Computed values

At the PBE0 level, Al3As2Sb (space group Imm2, orthorhombic) shows a computed direct gap Eg,dir of 2.494 eV.

At the PET-OMAD-S+D3(BJ) (machine-learned potential) level, As2SeTe2 (space group R-3m, rhombohedral) shows a VRH shear modulus G of 24.91 GPa, a VRH Young's modulus of 64.83 GPa, a ΔE relative to C2/m of -84.83 meV atom⁻¹ and a Hill-averaged Poisson ratio of 0.301.

At the PBEsol level, Ge2CO6 (space group C2) (-0.8% biaxial strain in the (001) plane) shows a computed direct gap Eg,dir of 3.823 eV.

According to PBEsol, Sn3ZrS8 (space group R-3m, rhombohedral) has a volume per atom of 23.1 A^3/atom.

According to PBE+D3(BJ), ZnCd2HgO4 (space group P3m1, trigonal) (remark: doubtful: it includes the strain energy of another functional's geometry) has a formation enthalpy of -0.87 eV/atom.

According to PBEsol, Na2CO3 (space group C2/m) (remark: without LO-TO splitting) has a highest-frequency Γ mode without LO–TO splitting of 1439 cm^-1. In experiments on Na2CO3 (C2/m), the highest zone-centre phonon is 1425 cm⁻¹ (film, 80 K, infrared absorption).

At the PBE level, ZnMg2Li (space group Fm-3m, cubic) shows a C44 of 48.99 GPa, a Hill-averaged Poisson ratio of 0.196, a polycrystalline longitudinal sound velocity of 5.469 km s⁻¹, a speed of sound (shear waves, polycrystal) of 3.364 km s⁻¹ and a Debye temperature from elastic wave velocities of 420.4 K.

At the PBEsol level, GaAl2P2As (space group P3m1) shows a volume per atom of 21.1 A^3/atom.